Calculated properties

Within r²SCAN, Zr₄TiIn (space group P4/mmm, tetragonal) is found to have a lowest optical phonon at the zone centre (negative if imaginary) of 62.82 cm⁻¹.

Si₂Sb₂Te₃Se₃ (space group P1, triclinic) was studied in r2SCAN+D3(BJ), where its mean distance from Se to its nearest neighbour equals 2.281 Å.

Within PET-MAD-S 1.6 (machine-learned potential), Sc₄As₃Se (space group Cmmm, orthorhombic) is found to have a lowest optical phonon at the zone centre (negative if imaginary) of 93.31 cm⁻¹.

Within HSE, In2S (space group Cmcm) is found to have a lowest optical phonon at the zone centre (negative if imaginary) of -35.91 cm⁻¹.

Hf2VTiN4 (space group Pmm2) was studied in SevenNet-0 (machine-learned potential), where its shear modulus (Hill average) equals 79.04 GPa, its Young's modulus (Hill average) equals 216.1 GPa, its Poisson's ratio (Hill average) equals 0.367, its longitudinal speed of sound in a polycrystal equals 6.113 km/s, its transverse speed of sound in a polycrystal equals 2.800 km/s and its elastic Debye temperature equals 428.5 K.

Within r²SCAN, Ca₂Zn₃La (space group P4/mmm, tetragonal) is found to have a volume of 25.1 Å³/atom.

RbAgSe (space group P6₃/mmc, hexagonal) (on the lattice of KAgSe) was studied in r2SCAN0, where its computed smallest direct gap equals 2.164 eV.

Within HSE, SnO₂ (space group P3₂21, trigonal) is found to have a computed band gap of 3.33 eV. Experiment gives SnO2 (rutile, P42/mnm) a band gap of 3.8 eV (powder, UV-vis-NIR diffuse reflectance).